According to DFT-PBE, hedenbergite (CaFeSi₂O₆) has a volume of 11 Å3/atom. As measured, CaFeSi2O6 (C2/c) has a volume of 11.25 Å³/atom (diffraction). At the DFT-r2SCAN level, orthorhombic Yb₂ZrS₄ (Cmmm) shows a formation energy from the elements of -2.2 eV/atom. At the r²SCAN+rVV10 level, monoclinic LaCuZnAs₂ (Cm) shows a G of 21 GPa and a tensile modulus of 57 GPa. At the DFT-r2SCAN level, tetragonal TaPb₂ (I4/mmm) shows a magnetic moment per atom of 0.4 μ_B/atom. According to DFT-r2SCAN, tetragonal Ni₂CoGe (I4/mmm) has a formation energy from the elements of -0.1 eV/atom. At the DFT-r2SCAN level, double perovskite Ba₂ScSbO₆ shows a decomposition energy per O₂ released of 6.61 eV per molecule and a mass loss as O₂ in the first decomposition step of 8.9 %. At the r²SCAN+U level, Cs4Co3FeO8 (Cm) shows a magnetic moment per atom of 0.0 μ_B/atom. At the DFT-r2SCAN level, orthorhombic CaY₂Ir (Pnma) shows a magnetic moment per atom of 0.0 μ_B/atom. According to r²SCAN+U, CsFeVO4 (C2) has a maximum local magnetic moment of 3.28 μB, a volume magnetization μ0M of 0.00 T and a min(E_non-FM) − EFM of -5 meV per magnetic atom. According to DFT-r2SCAN, hexagonal Lu₃Ru₁₁B₄ (P6/mmm) has a volume of 14 Å3/atom. At the DFT-PBE level, tetragonal GdPd₂Si₂ (I4/mmm) shows a magnetic moment per atom of 0.0 μ_B/atom. At the r²SCAN+rVV10 level, orthorhombic CsFeCrTe₃ (Cmcm) (remark: the magnetic order is undecided) shows a magnetic moment per atom of 0.0 μ_B/atom. At the r²SCAN+rVV10 level, orthorhombic K₂AgVSe₄ (Fddd) shows a formation energy from the elements of -1.0 eV/atom. According to r²SCAN+rVV10, orthorhombic KAgZnS₂ (Cmme) has a magnetic moment per atom of 0.0 μ_B/atom. According to DFT-PBE, tetragonal potassium ferrite (KFeO₂) (I4̄2d) has a formation energy from the elements of -1.5 eV/atom. When KFeO2 (Pbca) is measured, the formation enthalpy is -1.79 eV/atom (298 K, thermochemical tables). According to r²SCAN+rVV10, from the elastic constants, rhombohedral perovskite cesium germanium triiodide has a longitudinal sound velocity vl (polycrystalline average) of 2.37 km/s, a transverse elastic wave velocity vt of the polycrystalline material of 1.39 km/s and a θD from the elastic constants Cij of 131 K. At the DFT-PBE level, rhombohedral ScO₂H (R3̄m) shows a mass per unit volume of 3.17 g/cc, a formation energy with respect to competing phases of 58 meV/atom and an E_coh of 5.71 eV/atom. Measurements on ScO2H (orthorhombic, Cmcm) find a density of 3020 kg/m³. According to r²SCAN+U+rVV10, Fe3Cl8 (P3121) has a formation energy from the elements of -1.1 eV/atom. At the DFT-HSE06 level, trigonal KAgPdF₆ (P312) shows a calculated electronic band gap of 2.8 eV. At the DFT-r2SCAN level, monoclinic Rh₅Pt₃Ge₄ (Pm) shows a formation energy from the elements of -0.4 eV/atom. At the DFT-r2SCAN level, triclinic Li₂HfVO₄ (P1̄) shows a maximum local magnetic moment of 2.00 μB, a volume magnetization μ0M of 0.00 T and a min(E_non-FM) − EFM of -212 meV per magnetic atom. According to DFT-r2SCAN, hexagonal NbMnAl (P6̄2m) has a calculated electronic band gap of 0.0 eV. At the DFT-HSE06 level, IrPTe (P213) shows a calculated direct band gap of 2.24 eV. According to DFT-r2SCAN, Ti2Ta5Ga3C4 (R-3m) has a mass per unit volume of 10.93 g/cc, a formation energy with respect to competing phases of 33 meV/atom and a N(EF) of 0.30 per eV per atom. According to DFT-r2SCAN, orthorhombic Ti₂VFeAs₂ (Immm) has a magnetic moment per atom of 0.0 μ_B/atom. At the r²SCAN+U level, Li2Co2(SO4)3 (I-4) shows a magnetic moment per atom of 0.0 μ_B/atom. According to DFT-r2SCAN, monoclinic Mg₃Hf₂Nb₂S₈ (Cm) has a volume of 18 Å3/atom. At the DFT-r2SCAN level, tetragonal NaYb₄O₄F (I4/m) shows a magnetic moment per atom of 0.0 μ_B/atom. At the DFT-PBE level, cubic NbRe (Pm3̄m) shows a magnetic moment per atom of 0.0 μ_B/atom. At the HSEsol level, BaCuSb (P63/mmc) shows a calculated electronic band gap of 0.2 eV. According to DFT-r2SCAN, orthorhombic Sr₆Ni₂Sn (Immm) has a magnetic moment per atom of 0.0 μ_B/atom. At the DFT-r2SCAN level, rhombohedral KTbO₂ (R3̄m) (remark: 4f levels left out) shows a calculated electronic band gap of 4.5 eV.